Computed values

According to HSE06@PBE, the chalcopyrite MgGeP2(110) surface (8.2 Å thick layer) has an EA of 4.14 eV.
According to MEAM (force field), the CsCl-type CoAl(110) surface (14.1 Å thick layer) has a surface energy of 1.77 J/m^2.
At the DFT (r2SCAN) level, the (11-20) surface of IrAl3 (R-3m) (7.2 Å film) shows an average nearest-neighbour interatomic distance of 2.563 Å, a film thickness t from the outermost nuclear positions of 5.742 Å and a minimum atomic pair distance r_min of 2.448 Å.
At the DFT-PBE level, the P_Ru^0 defect in LaRu2P2 (I4/mmm) (supercell size: 25 atoms) shows a density of states N(E) averaged over approximately EF ± 0.4 eV of 0.491 states/eV per atom.
At the rev-vdW-DF2 level, TiNbP2 (Imm2) shows a density of states N(E) averaged over approximately EF ± 0.2 eV of 0.960 states/eV per atom and a mean magnitude of the group velocity on the Fermi surface of 2.070 10⁵ m/s.
According to DFT-PBE, the Sb_Ni^0 defect in La2NiZnSb4 (P-4m2) (supercell size: 32 atoms) has an average displacement of first-nearest-neighbor atoms away from the defect site of 0.310 Å and a maximum change in position of a host atom of 0.317 Å.
At the DFT-PBE level, the B_C defect in TiNbCN (P3m1) (25% B doping) shows a density of states N(E) averaged over approximately EF ± 0.4 eV of 0.704 states/eV per atom.
According to MACE-MPA-0 (machine-learned potential), a neutral Ag vacancy (site 3 of 4) in Ag6AlSn (Pmm2) (32-atom cell, from the pure elements) has a ΔEf of 0.52 eV.
At the DFT-PBE level, the thortveitite-type Cd2As2O7(110) surface (5.5 Å thick layer) shows an EA of 5.31 eV.
At the BLYP level, N substituting for O (site 1 of 5) in TaNbO5 (Pmc21) (10% N) shows a total magnetization of the cell of 1 Bohr magnetons and a largest local magnetic moment (spin contribution) of 0.538 Bohr magnetons.
According to DFT (r2SCAN), the IrCoGeSi(100) surface (P21) (18.4 Å thick layer) has an average nearest-neighbour interatomic distance of 2.316 Å, a film thickness t from the outermost nuclear positions of 17.56 Å and a minimum atomic pair distance r_min of 2.240 Å.
At the MACE-MPA-0+D3(BJ) (machine-learned potential) level, a 2D sheet of Sn3SSe5 (Cm) (2-layer) shows a cleavage energy Ecl of 0.38 J/m^2.
According to SCAN, the CsSi(001) surface (Cmcm) (7.8 Å thick layer) (remark: doubtful: it includes the strain energy of another functional's geometry) has a surface energy of 0.31 J/m^2.
At the DFT (r2SCAN) level, the Zn_i^0 defect in Zn3S2Se (P3m1) (supercell size: 36 atoms) shows a maximum change in position of a host atom of 0.302 Å.
According to DFT-PBEsol, the In2PAs(11-20) surface (P3m1) (6.3 Å thick layer) has an E_vac − E_VBM of 5.37 eV.
According to DFT-PBE, alpha-Sn (Fd-3m) has an atomic volume of 36.9 A^3/atom. In experiments on it, the volume is 34.19 Å³/atom (diffraction).
At the DFT (r2SCAN) level, demicheleite-(I) (BiSI) shows a formation energy from the elements of -0.56 eV per atom. In experiments on it, the formation enthalpy is -116.3 kJ/mol, or -0.4018 eV/atom (powder, 298 K, decomposition pressure measurements).
According to SevenNet-l3i5 (machine-learned potential), Sc8Cu3AgAl4 (Pm-3m) has a polycrystalline shear modulus in the Voigt-Reuss-Hill approximation of 26.81 GPa, a VRH Young's modulus of 72.36 GPa and a maximum zone-centre phonon frequency ω_max of the modelled cell of 267.9 cm^-1.
According to DFT-PBEsol, the In_Ge defect in Pd2GeSi (Pmn21) (25% In doping) has a density of states N(E) averaged over approximately EF ± 0.4 eV of 0.263 states/eV per atom.
According to DFT-PBE, the WMo2Si6(001) surface (C222) (13.2 Å thick layer) has an electron work function of 4.18 eV.
At the DFT-PBE level, Cl substituting for B (site 1 of 3) in hP12-WB2 (P63/mmc) (1 in 32) (remark: doubtful: it includes the strain energy of another functional's geometry) shows a ΔE_sub of 6.27 eV.
According to WC, Se substituting for Bi in zinc-blende GaBi (F-43m) (12.5% Se) has a density of states N(E) averaged over approximately EF ± 0.4 eV of 0.182 states/eV per atom.
At the WC level, the TaNb2Al9(001) surface (Immm) (11.5 Å thick layer) shows an electron work function of 4.12 eV.
According to r²SCAN+rVV10, a sheet of MoCrO5S (Pm) (2 layers) (remark: doubtful) has an EA of 7.21 eV.
At the DFT-PBE level, V substituting for Sn in Cu2ZnSnSe4 (I-42m) (1 in 4) shows a total magnetization of the cell of 0.928 Bohr magnetons and a largest local magnetic moment (spin contribution) of 1.247 Bohr magnetons.
At the DFT (LDA) level, the V_I^0 defect in a sheet of Li4OI2 (supercell size: 28 atoms) (remark: doubtful: the moment doesn't fit the electron count, so bands are partly filled on this k-mesh) shows a total magnetization of the cell of 0.778 Bohr magnetons and a largest local magnetic moment (spin contribution) of 0.011 Bohr magnetons.
According to DFT-PBEsol, the EuTe(001) surface (Fm-3m) (9.6 Å thick layer) (remark: doubtful) has a density of states N(E) averaged over approximately EF ± 0.2 eV of 0.703 states/eV per atom and an electron spin polarization in an energy window around EF of 90.69 %.
At the r²SCAN+D3(BJ) level, TiSn2S3Se3 (R3) shows a formation energy from the elements of -0.75 eV per atom.
According to DFT-PBEsol, the B3 AlP(110) surface (7.7 Å thick layer) has an EA of 4.48 eV.
According to PET-OMAD-S+D3(BJ) (machine-learned potential), a 2D sheet of In2SeS (R3m) (thickness 1 layer) has a cleavage energy Ecl of 0.48 J/m^2.
According to DFT-PBEsol, In2GaAlN4 (I-4) has a lattice constant a of 4.733 Å and a unit cell dimension c of 9.276 Å.
According to HSE06@PBE, the (11-20) surface of MgHgSeTe (R3m) (4.4 Å film) has an E_vac − E_VBM of 6.13 eV.